BEEF-vdW gives ZrZnGa2 [P4/mmm] a V/N of 17.1 Å³ per atom.
HSE06 hybrid DFT predicts that monoclinic In<sub>2</sub>Ga<sub>2</sub>PSbAs<sub>2</sub> [No. 6] (with the lattice vectors of In<sub>2</sub>Al<sub>2</sub>PSbAs<sub>2</sub>) has a calculated minimum direct band gap of 0.556 eV.
HSE06 hybrid DFT predicts that Hf2SnS6 [P-3m1] has a calculated minimum direct band gap of 2.575 eV.
DFT (PBEsol) predicts that tetragonal BaZn<sub>3</sub>Al [No. 107] has a lowest zone-centre optic mode frequency (negative when imaginary) of 56.31 cm-1.
DFT-LDA predicts that Li2CaSi [F-43m] has a V/N of 18.4 Å³ per atom.
DFT (PBEsol) gives rhombohedral CsRbSrSe<sub>2</sub>O<sub>8</sub> [No. 160] (remark: doubtful: the cell and its end members may not have kept one structure) an alloy formation enthalpy from the R-3m parent compounds Rb<sub>2</sub>SrSe<sub>2</sub>O<sub>8</sub> and Cs<sub>2</sub>SrSe<sub>2</sub>O<sub>8</sub> of 3.299 meV per atom.
DFT (PBEsol) predicts that cubic Eu<sub>2</sub>FeH<sub>6</sub> [No. 225] (under biaxial strain of +1% in the (001) plane, other dimensions fixed) (remark: without LO-TO splitting) has a highest Γ-point phonon frequency of 1601 cm-1.
r2SCAN+SOC predicts that orthorhombic WMoRuPt [No. 47] has a DOS within ~0.2 eV of E<sub>F</sub> of 0.540 states/eV per atom and a ⟨v<sub>F</sub>⟩ of 5.927 10⁵ m/s.
MN12-SX gives monoclinic In<sub>4</sub>Al<sub>2</sub>AsPSb<sub>4</sub> [No. 5] (under an applied pressure of 3 GPa) a calculated minimum direct band gap of 0.612 eV.
DFT (PBEsol) predicts that tetragonal Hf<sub>4</sub>Cr [No. 87] (with the lattice vectors of Hf<sub>4</sub>W) (remark: without LO-TO splitting) has a highest Γ-point phonon frequency of 214 cm-1.
optB88-vdW gives trigonal BaLuPd<sub>2</sub>Ga<sub>2</sub> [No. 164] a V/N of 22.9 Å³ per atom.
AM05 predicts that hexagonal MnCuGa [No. 194] ((11-20) biaxial strain, ε = +2.4%) has a magnetization M of 1.08 μ_B/atom.
DFT (PBEsol) predicts that Hg3Zn5S7Se [P3m1] has a lowest zone-centre optic mode frequency (negative when imaginary) of 18.75 cm-1, a lattice contribution to the thermal conductivity normal to the c axis at 300 K of 2.103 W m⁻¹ K⁻¹, a c-axis lattice thermal conductivity at 300 K of 0.689 W m⁻¹ K⁻¹ and an isotopically pure lattice thermal conductivity κ<sub>pure</sub> at 300 K, averaged over x, y and z of 1.671 W m⁻¹ K⁻¹.
r2SCAN+D3(BJ) predicts that orthorhombic AgHS [No. 39] (remark: doubtful: it relaxed to a cell whose proportions differ from the given one's by over 8%) has a lowest zone-centre optic mode frequency (negative when imaginary) of 48.74 cm-1.
AM05 predicts that rutile germanium dioxide (remark: without LO-TO splitting) has a highest Γ-point phonon frequency of 811 cm-1. When GeO2 (P42/mnm) is measured, the highest zone-centre phonon is 873 cm⁻¹ (rutile-type, 300 K, micro-Raman spectroscopy).
r2SCAN meta-GGA gives tetragonal Pd<sub>4</sub>CuIn<sub>3</sub> [No. 123] (with the lattice vectors of Pd<sub>4</sub>CuAl<sub>3</sub>) a nearest-neighbor distance averaged over all atoms of 2.606 angstrom and an average distance from the In site to the atoms in its nearest-neighbour shell of 2.783 angstrom.
DFT (PBEsol) gives rhombohedral ordered Sc<sub>0.5</sub>Ga<sub>0.5</sub>N [No. 166] a formation enthalpy of -1.11 eV atom⁻¹.
r2SCAN meta-GGA gives triclinic Cu<sub>2</sub>GaAlSeS<sub>3</sub> [No. 1] a calculated VBM–CBM gap of 1.51 eV.
DFT (PBEsol) predicts that hexagonal lanthanum fluoride selenide [No. 186] has a V/N of 23.9 Å³ per atom.
HSE03 predicts that hexagonal Nb<sub>3</sub>In [No. 194] has a V/N of 18.8 Å³ per atom. Measurements on Nb3In (Pm-3n) find a volume of 18.64 Å³/atom (diffraction).
SevenNet-0+D3(BJ) (machine-learned potential) predicts that rhombohedral HgHfI<sub>6</sub> [No. 148] (remark: without LO-TO splitting) has a highest Γ-point phonon frequency of 134 cm-1.
DFT (PBEsol) gives tetragonal Y<sub>3</sub>Ir<sub>2</sub>Au [No. 123] (remark: doubtful) an electron-phonon coupling constant λ of 0.260.
r2SCAN meta-GGA gives tetragonal ordered FeSn<sub>0.5</sub>Ge<sub>0.5</sub> [No. 123] a second-order elastic constant C<sub>33</sub> of 318.6 GPa, a second-order elastic constant C<sub>44</sub> of 25.31 GPa, a Poisson's ratio ν<sub>H</sub> in the Hill approximation of 0.378, a longitudinal sound speed in the polycrystalline material of 5.088 km s⁻¹, a shear sound speed (polycrystalline) of 2.251 km s⁻¹ and a Debye temperature from elastic wave velocities of 319.0 K.
PET-OMat-S (machine-learned potential) predicts that Ba2CdBi2 [Cmc21] has a formation enthalpy of -0.74 eV atom⁻¹.